First-principles data

1. tetragonal Mo5Ta2 in I4/mmm, tetragonal, (101)-oriented surface, 9.4 Å slab: SOGGA density of states within about 0.2 eV of the Fermi level 1.037 states/eV per atom
2. Ta4Ni5Sn5 in I-4: r2SCAN lattice constant a 9.343 Å, lattice constant c 5.940 Å
3. monoclinic Ge3SiSn3 in Cm, monoclinic, neutral H_i center, vs. pure elements, 42 atoms/cell: SevenNet-0 (machine-learned potential) formation energy 0.2 eV
4. Zr2InAl in Pmmm: r2SCAN lattice constant a 3.103 Å, lattice constant b 4.317 Å, lattice constant c 6.159 Å, density 6.527 g/cm³, mean distance to the nearest neighbour 3.024 Å, shortest distance between two atoms 2.985 Å
5. trigonal SSeZr in P3m1, trigonal: mBEEF calculated widest gap near the Fermi level 0.705 eV, calculated gap between filled and empty levels 0.705 eV; vs experimental value: SSeZr (alloy, P-3m1): band gap 1.32 eV (optical absorption)
6. triclinic ClCuI in P-1, triclinic, (010)-oriented surface, 11.7 Å slab: r2SCAN (remark: doubtful: it includes the strain energy of another functional's geometry) surface energy 0.3 J/m²
7. SrPtTeO6 in P312, (11-20) surface, 10.5 Å film: HISS electron affinity 4.5 eV
8. orthorhombic CsCuSe2Zn in Cmme, orthorhombic, neutral Cu_i center, vs. pure elements, 30 atoms/cell: OFR2 (remark: doubtful: it includes the strain energy of another functional's geometry) formation energy 1.8 eV
9. monoclinic AsCsH in C2/m, monoclinic, (010)-oriented surface, 14.1 Å slab: HSEsol calculated band gap 0.7 eV
10. cubic AlBaCaO6Ru in F-43m, cubic: r2SCAN (remark: not the ground state) shear modulus (Hill average) 108.7 GPa, Young's modulus (Hill average) 272.2 GPa, largest spin moment on one atom 1.695 μB, Poisson's ratio (Hill average) 0.252, longitudinal speed of sound in a polycrystal 7.565 km/s, transverse speed of sound in a polycrystal 4.354 km/s
11. Au6Cu3Ga2 in P-1: MACE-MPA-0 (machine-learned potential) formation energy -0.1 eV per atom
12. trigonal P2TiW in P-3m1, trigonal: SevenNet-l3i5 (machine-learned potential) shear modulus (Hill average) 80.14 GPa, Young's modulus (Hill average) 207.1 GPa, elastic constant C11 205.3 GPa, elastic constant C12 102.9 GPa, elastic constant C13 159.7 GPa, elastic constant C33 349.0 GPa
13. HgZnTe2 in I-42d, (110) surface, 11.1 Å film: LDA electron affinity 4.2 eV
14. tetragonal Hf5Se4 in I4/m, tetragonal: PET-MAD-S 1.6 (machine-learned potential) (remark: without LO-TO splitting) highest zone-center phonon 206 cm⁻¹
15. tetragonal AuIn4Rh5 in P4/mmm, tetragonal: r2SCAN+SOC density of states within about 0.4 eV of the Fermi level 0.506 states/eV per atom
16. tetragonal Co4FeGa3 in P4/mmm, tetragonal, neutral Co_Ga center (8-fold site), vs. pure elements, 32 atoms/cell: r2SCAN (remark: doubtful) formation energy 0.5 eV